{"compound": "Li₃Cu₂W₄O₁₆", "space_group": "P1", "method": "r2SCAN+U", "volume [A^3/atom]": 11.0}
{"compound": "Sr₂P₂S₆", "space_group": "P2₁/c", "method": "r²SCAN", "volume [A^3/atom]": 24.2}
{"compound": "SrAl₂Ge₂", "space_group": "P-3m1", "method": "r²SCAN", "volume [A^3/atom]": 23.1}
{"compound": "DyMg3", "space_group": "Fm-3m", "method": "r2SCAN+rVV10", "volume [A^3/atom]": 24.0, "lab value": "volume = 23.99 Å³/atom (diffraction)"}
{"compound": "EuPaS₄", "space_group": "I4₁/amd", "method": "r²SCAN", "volume [A^3/atom]": 23.4}
{"compound": "CuHg₂BSe₄", "space_group": "I-4", "method": "r2SCAN+rVV10", "volume [A^3/atom]": 22.1}
{"compound": "tin sesquioxide (Sn₂O₃)", "space_group": "R-3", "method": "vdW-DF3-opt2", "volume [A^3/atom]": 17.2}
{"compound": "Sr₈Bi₄OF₂", "space_group": "I4/mmm", "method": "r²SCAN", "volume [A^3/atom]": 30.1}
{"compound": "Y₄SbTe₃", "space_group": "R-3m", "method": "r²SCAN", "volume [A^3/atom]": 29.5}
{"compound": "Cu2AlS3", "space_group": "Cc", "method": "r2SCAN+rVV10", "volume [A^3/atom]": 17.9}
{"compound": "Er₂Rh₃Si", "space_group": "R-3m", "method": "r²SCAN", "volume [A^3/atom]": 16.8}
{"compound": "ZrMo₂Al₄", "space_group": "I4/mmm", "method": "r²SCAN", "volume [A^3/atom]": 16.4}
{"compound": "Ca₂Mn₃O₈", "space_group": "C2/m", "method": "r2SCAN+U", "volume [A^3/atom]": 11.5, "lab value": "volume = 11.53 Å³/atom (diffraction)"}
{"compound": "PbSbTe₃", "space_group": "R3m", "method": "r2SCAN+rVV10", "volume [A^3/atom]": 32.9}
{"compound": "CuAsSe", "space_group": "Pnma", "method": "r2SCAN+rVV10", "volume [A^3/atom]": 21.1, "lab value": "CuAsSe (Pbcn): volume = 21.29 Å³/atom (diffraction)"}
{"compound": "Nd₂Sb", "space_group": "I4/mmm", "method": "r2SCAN+rVV10", "volume [A^3/atom]": 30.5, "lab value": "volume = 29.85 Å³/atom (298 K, diffraction)"}